In experiments on LiBO2 (P21/c), a = 5.853, b = 4.346 Å (monoclinic, infinite BO2 chains, single crystal, P2_1/c setting, single-crystal XRD, on the paper's own axes). We ran r²SCANh on LiBO2 (P21/c) and found that its lattice parameter a is 5.800 Å, its b is 4.344 Å, its lattice constant c is 6.407 Å and its angle between the a and c axes is 114.77 °.
When CsSbSe2 (P21/c) is calculated with r²SCANh, the calculated E_gap is 2.10 eV.
When Cr2(SO4)3 (#148) is calculated with HSE06+D3 (remark: D3 may have made this false), the calculated smallest valence-to-conduction band separation at the same k-point is 4.97 eV.
Experiment gives Cs2ZnGe3Se8 (P212121) a band gap of 2.31 eV (orthorhombic). When Cs2ZnGe3Se8 (#19) (on the r2SCAN+rVV10 structure) is calculated with r²SCAN0, the calculated E_gap is 3.19 eV.